First-principles data

- Cr2Co in Fd-3m, no. 227: PET-MAD-S 1.6 (machine-learned potential) volume per atom 11.1 Å³/atom
- Ba2SrZnS4 in P2/m, no. 10: MACE-MPA-0 (machine-learned potential) volume per atom 28.1 Å³/atom
- Sr3Ca3As4P2 in P-62m, no. 189: hybrid DFT (HSE06) volume per atom 27.9 Å³/atom
- CaZrN2 in R-3m, no. 166, 3 GPa: PET-OMat-S (machine-learned potential) volume per atom 13.2 Å³/atom
- MgRh2O6 in P-31m, no. 162: hybrid DFT (HSE06) volume per atom 10.5 Å³/atom
- Y2OSeF2 in R-3m: r2SCAN+rVV10 volume per atom 15.4 Å³/atom
- TiPt4Al in Cmmm, no. 65, +2% isotropic strain within the (001) plane: PET-MAD-S 1.6 (machine-learned potential) volume per atom 15.4 Å³/atom
- VZn3 in Fmmm, no. 69: hybrid DFT (HSE06) volume per atom 14.9 Å³/atom [observed: VZn3 (Pm-3m): volume 14.24 Å³/atom (diffraction)]
- Ta2WGe2Si4 in C222, no. 21: DFT (PBEsol) volume per atom 14.5 Å³/atom
- ZnY2GeO6 in R-3: hybrid DFT (HSE06) volume per atom 11.2 Å³/atom
- Pt4AlGa3Ge4 in P-43m, +1% uniaxial strain along [001]: CHGNet 0.3.0 (machine-learned potential) volume per atom 18.2 Å³/atom
- TiVNi6 in Cmmm, no. 65: r2SCAN+rVV10 volume per atom 11.0 Å³/atom
- MgCdSnS3 in P3m1, no. 156, +0.5% isotropic strain within the (11-20) plane: r2SCAN-L volume per atom 21.0 Å³/atom
- PbMoF6 in R-3: DFT (PBEsol) (remark: doubtful) volume per atom 19.0 Å³/atom
- Sn5Ge4Si in Imm2, no. 44: vdW-DF-C09 volume per atom 29.0 Å³/atom
- CaAgIn5 in P4/mmm, no. 123: DFT (r2SCAN) volume per atom 25.1 Å³/atom
- ScSi2 in P6/mmm, no. 191: DFT-LDA volume per atom 16.1 Å³/atom [observed: volume 15.02 Å³/atom (diffraction)]
- Sr2Al7GaS14 in P1, no. 1: SevenNet-l3i5 (machine-learned potential) volume per atom 24.8 Å³/atom
- cubic Cs2ZrI6: DFT (PBEsol) volume per atom 42.7 Å³/atom
- Sr3GeO5 in P-43m, no. 215, 20 GPa: rigid-ion Morse (force field) volume per atom 14.5 Å³/atom
- SrAuIn2Ge in I4mm, no. 107, -0.5% axial strain in the [110] direction: r2SCAN+SOC volume per atom 24.4 Å³/atom
- CaScP in P4/nmm, no. 129: PET-MAD-S 1.6 (machine-learned potential) volume per atom 21.8 Å³/atom
- SrAg4Sb2 in R-3m, +3% uniaxial strain along [11-20]: DFT (PBEsol) volume per atom 22.6 Å³/atom [observed: unstrained SrAg4Sb2 (R-3m): volume 23.19 Å³/atom (295 K, diffraction)]
- ZnSnN2 in R3m: vdW-DF-cx volume per atom 13.6 Å³/atom
- Pd2AgSn in Fm-3m: r2SCAN+rVV10 volume per atom 16.5 Å³/atom
- GaAlP2 in P21/m, no. 11: DFT-LDA volume per atom 20.1 Å³/atom
- NaNCO in R3m, no. 160: hybrid DFT (HSE06) volume per atom 14.5 Å³/atom [observed: volume 13.93 Å³/atom (diffraction)]
- La3YAl8 in P3m1, no. 156: r2SCAN+SOC volume per atom 21.9 Å³/atom
- RuGa2 in Fddd, at 3 GPa: DFT (r2SCAN) volume per atom 13.8 Å³/atom
- Sc2HfC2 in Immm, no. 71: hybrid DFT (HSE06) volume per atom 15.3 Å³/atom
- Fe3CoSn8 in P422, no. 89: PET-OMat-S (machine-learned potential) (remark: not the ground state) volume per atom 19.2 Å³/atom
- Na2CaGeCl6 in R3, no. 146, 1 GPa: DFT (r2SCAN) volume per atom 24.9 Å³/atom